Q: What does MACE-MPA-0 (machine-learned potential) give for tetragonal Co$_{4}$HfGe$_{6}$ (space group I$\bar{4}$2m)?
A: The volume is 14.8 Å³/atom.

Q: What does HSE06+D3 give for trigonal S (space group P3$_{2}$21) ((11$\bar{2}$0)-plane biaxial strain: +4.5%)?
A: The volume is 28.6 Å³/atom.
In experiments on unstrained S (Fddd), the volume is 25.52 Å³/atom (diffraction).

Task: estimate the rev-vdW-DF2 result for trigonal Zr$_{3}$HfS$_{4}$Se$_{4}$ (space group P3m1).
Answer: volume 23.7 Å³/atom

Q: What does r²SCAN give for cubic SnPb$_{6}$O$_{8}$ (space group Fm$\bar{3}$m)?
A: The volume is 18.1 Å³/atom.

Q: What does GGA-PBEsol give for cubic W (space group Pm$\bar{3}$n) (-2% uniaxial deformation along [111])?
A: The volume is 15.8 Å³/atom.
In the lab, unstrained W (Pm-3n) shows a volume of 16.42 Å³/atom (diffraction).

Task: estimate the GGA-PBEsol result for orthorhombic NiPt$_{6}$FeMn (space group Fmm2).
Answer: volume 14.0 Å³/atom

Q: What does GGA-PBEsol give for tetragonal Ba$_{6}$SiGeO$_{2}$ (space group I$\bar{4}$2m) (+1.5% uniaxial deformation along [110])?
A: The volume is 29.8 Å³/atom.

Q: What does PET-OMAD-S (machine-learned potential) give for monoclinic CuAsSe$_{4}$ (space group C2/m)?
A: The volume is 19.6 Å³/atom.

Q: What does GGA-PBEsol give for tetragonal C (space group P4$_{3}$2$_{1}$2)?
A: The volume is 5.5 Å³/atom.
In experiments on C (Fd-3m), the volume is 5.67 Å³/atom (293 K, diffraction).

Q: What does LDA give for SnCdSeTe (space group P63mc)?
A: The volume is 30.6 Å³/atom.

Q: What does GGA-PBEsol give for tetragonal Ba2LuWO6 (space group P4/mmm, No. 123) (uniaxially strained by -2% along [100])?
A: The volume is 14.2 Å³/atom.

Q: What does GGA-PBEsol give for orthorhombic SnPb$_{2}$S$_{3}$ (space group Pmmn)?
A: The volume is 25.1 Å³/atom.

Q: What does r2SCAN+D3(BJ) give for triclinic C$_{10}$H$_{12}$P$_{2}$O$_{4}$ (space group P$\bar{1}$)?
A: The volume is 10.5 Å³/atom.

Q: What does vdW-DF3-opt1 give for Ag2CuAl2 (space group I4/mmm)?
A: The volume is 15.4 Å³/atom.

Q: What does rVV10 give for InSbS2 (space group R3m) (+1.5% biaxial strain in the (0001) plane)?
A: The volume is 27.0 Å³/atom.

Task: estimate the PET-MAD-S 1.6+D3(BJ) (machine-learned potential) result for orthorhombic Li$_{3}$PSe$_{4}$ (space group Pmn2$_{1}$) ((010)-plane biaxial strain: -2.4%).
Answer: volume 21.9 Å³/atom

Task: estimate the GGA-PBEsol result for tetragonal Bi$_{3}$FeRh$_{4}$La$_{2}$ (space group P$\bar{4}$m2) (remark: not the ground state).
Answer: volume 21.4 Å³/atom

Task: estimate the PET-MAD-S 1.6 (machine-learned potential) result for cubic Hf$_{3}$N$_{4}$ (space group I$\bar{4}$3d) ((110)-plane biaxial strain: -3%).
Answer: volume 10.6 Å³/atom
In experiments on unstrained Hf3N4 (I-43d), the volume is 10.75 Å³/atom (diffraction).

Task: estimate the r²SCAN result for EuGe2-type BaSi$_{2}$.
Answer: volume 25.5 Å³/atom
Measurements on it find a volume of 25.20 Å³/atom (diffraction).

Q: What does vdW-DF3-opt1 give for PtAuF6 (space group R-3) (at 4 GPa)?
A: The volume is 12.6 Å³/atom.

Q: What does MS0 give for trigonal Bi$_{2}$UO$_{6}$ (space group P$\bar{3}$m1)?
A: The volume is 13.9 Å³/atom.

Q: What does GGA-PBEsol give for V3PtB4 (space group Pmmm) (-1.5% biaxial strain in the (001) plane)?
A: The volume is 9.2 Å³/atom.

Task: estimate the r²SCAN result for orthorhombic Mg$_{2}$PN$_{3}$ (space group Cmce).
Answer: volume 10.1 Å³/atom
When Mg2PN3 (Cmc21) is measured, the volume is 10.87 Å³/atom (diffraction).

Q: What does GGA-PBEsol give for cubic SnCaS$_{3}$ (space group Pm$\bar{3}$m) (12 GPa)?
A: The volume is 21.2 Å³/atom.